{"compound": "ordered In₀.₄Al₀.₆P", "space_group": "#160", "method": "PET-OMat-S (machine-learned potential)", "average volume per atom [Å3/atom]": 23.0}
{"compound": "InAu₃", "space_group": "#139", "method": "r²SCAN", "average volume per atom [Å3/atom]": 18.4, "measured": "InAu3 (Pmmn): volume 17.98 Å³/atom (diffraction)"}
{"compound": "ZrLa₂MgO₆", "space_group": "#148", "system": "(0001) biaxial strain, ε = +1.5%", "method": "r²SCAN", "average volume per atom [Å3/atom]": 13.4}
{"compound": "Co₂VTa", "space_group": "#11", "method": "r²SCAN", "average volume per atom [Å3/atom]": 12.9}
{"compound": "CeZnIn", "space_group": "P63/mmc", "method": "HSE", "remark": "doubtful: the run may have ended in a false, metastable or unconverged electronic or spin state", "average volume per atom [Å3/atom]": 24.1}
{"compound": "Ti₄Mg₂CN", "space_group": "#164", "system": "-1% uniaxial strain parallel to [0001]", "method": "rMS-RPBEl", "average volume per atom [Å3/atom]": 15.2}
{"compound": "Y4Sb3Bi", "space_group": "Fmmm", "method": "r²SCAN", "average volume per atom [Å3/atom]": 30.4}
{"compound": "Al₈Ni₂PtIrW₄", "space_group": "#42", "method": "GGA-PBEsol", "average volume per atom [Å3/atom]": 14.1}